{"compound": "tetragonal Al2FeNi", "space_group": "#123", "method": "DFT-LDA", "formation energy per atom [eV per atom]": -0.6, "experiment": "AlFe0.5Ni0.5 (alloy, Pm-3m): formation enthalpy = -89 kJ/mol (high-temperature direct synthesis calorimetry)"}
{"compound": "monoclinic CdSe3Te2Zn4", "space_group": "#8", "system": "biaxially strained by +1.6% in the (001) plane", "method": "HSE06 hybrid DFT", "theoretical minimum direct band gap [eV]": 1.647, "strain energy per atom [meV per atom]": 3.278, "mean in-plane normal stress in the tension-positive convention [GPa]": 1.227}
{"compound": "tetragonal CZTS (Cu2ZnSnS4)", "space_group": "#82", "system": "under uniaxial strain of -2.4% in the [110] direction", "method": "vdW-DF2", "strain energy per atom [meV per atom]": 2.840, "stress along the uniaxial loading direction (positive for tension) [GPa]": -1.650}
{"compound": "monoclinic Al5Cu2Ir2Ni", "space_group": "#8", "system": "biaxially strained by -1.5% in the (010) plane", "method": "HSE06 hybrid DFT", "density of states within about 0.2 eV of the Fermi energy [states/eV per atom]": 0.317}